DFT results

Task: estimate the r2SCAN+SOC result for Ca2AuGa3 (#8).
Answer: density of states within about 0.2 eV of the Fermi energy 0.395 states/eV per atom

Task: estimate the hybrid DFT (HSE06) result for wurtzite-stannite MnCu2SiS4.
Answer: a-axis length 7.552 Å, unit cell dimension b 6.454 Å, length of lattice vector c 6.199 Å, theoretical density 3.719 g cm⁻³ and average nearest-neighbour interatomic distance 2.218 Å
Experimentally, it has a = 7.536, b = 6.442, c = 6.187 Å (295 K, powder XRD, on the paper's own axes) and a density of 3.7431 g/cm³ (orthorhombic, calculated from X-ray cell).

Q: What does r2SCAN+D3(BJ)-ATM give for ZnCd2C3N6 (#12) (ε_biax = +2% in the (010) plane, all other strains zero)?
A: The lowest Γ-point phonon frequency excluding acoustic modes (imaginary reported as negative) is 83.00 1/cm, the average high-frequency dielectric constant is 4.252 and the directionally averaged long-wavelength refractive index is 2.062.

Task: estimate the DFT (PBEsol) result for CdSbP (#5).
Answer: incompressibility 40 GPa

Q: What does r2SCAN+D3(BJ) give for SnTiTe4 (P2/m) (at 1.5 GPa) (remark: without LO-TO splitting)?
A: The highest Γ-point phonon frequency is 252 1/cm.

Task: estimate the DFT (r2SCAN) result for HfTiCu (#107) (+3% uniaxial strain parallel to [100]).
Answer: V/N 17.0 Å³ per atom

Q: What does DFT (r2SCAN) give for Sr2TiZrO6 (#12) (remark: doubtful)?
A: The CBM effective mass is 0.76 m_e.

Task: estimate the DFT (r2SCAN) result for Sn2CN4 (#41).
Answer: ε(0) 10.5

Task: estimate the DFT (r2SCAN) result for B1 ScS (+1.2% uniaxial strain parallel to [110]).
Answer: theoretical density 3.603 g cm⁻³, average nearest-neighbour interatomic distance 2.603 Å, shortest S–X distance (X in the first shell) 2.603 Å, longest S–neighbour distance in the first coordination sphere 2.612 Å and average strain perpendicular to the loading direction -0.355 %
Measurements on unstrained ScS (NaCl type, Fm-3m) find a density of 3.66 g/cm³ (298 K).

Q: What does WC give for NaLi3Te2 (#115)?
A: The mh* (harmonic average over directions) is 0.536 m_e.

Q: What does DD-RSH-CAM give for LuAg2GaS4 (#82)?
A: The calculated min. direct gap is 3.485 eV.

Q: What does DFT (r2SCAN) give for VMo2CrO6 (#146) (remark: doubtful: the cells may be in different spin or electronic states, so their differences needn't come from the stated change)?
A: The a-axis length is 4.644 Å, the length of lattice vector c is 15.71 Å, the theoretical density is 6.637 g cm⁻³ and the average nearest-neighbour interatomic distance is 1.981 Å.

Task: estimate the hybrid DFT (HSE06) result for Sc2YAl2N5 (#160).
Answer: lowest Γ-point phonon frequency excluding acoustic modes (imaginary reported as negative) 115.1 1/cm

Q: What does DFT (PBEsol) give for MgHfIrIn (F-43m)?
A: The formation enthalpy is -0.46 eV atom⁻¹.

Q: What does HLE17 give for Au3NbTe4 (#215)?
A: The mh* (harmonic average over directions) is 0.429 m_e.

Q: What does hybrid DFT (HSE06) give for BaPdGe3 (#107) (pressure: 2 GPa) (remark: without LO-TO splitting)?
A: The highest Γ-point phonon frequency is 202 1/cm.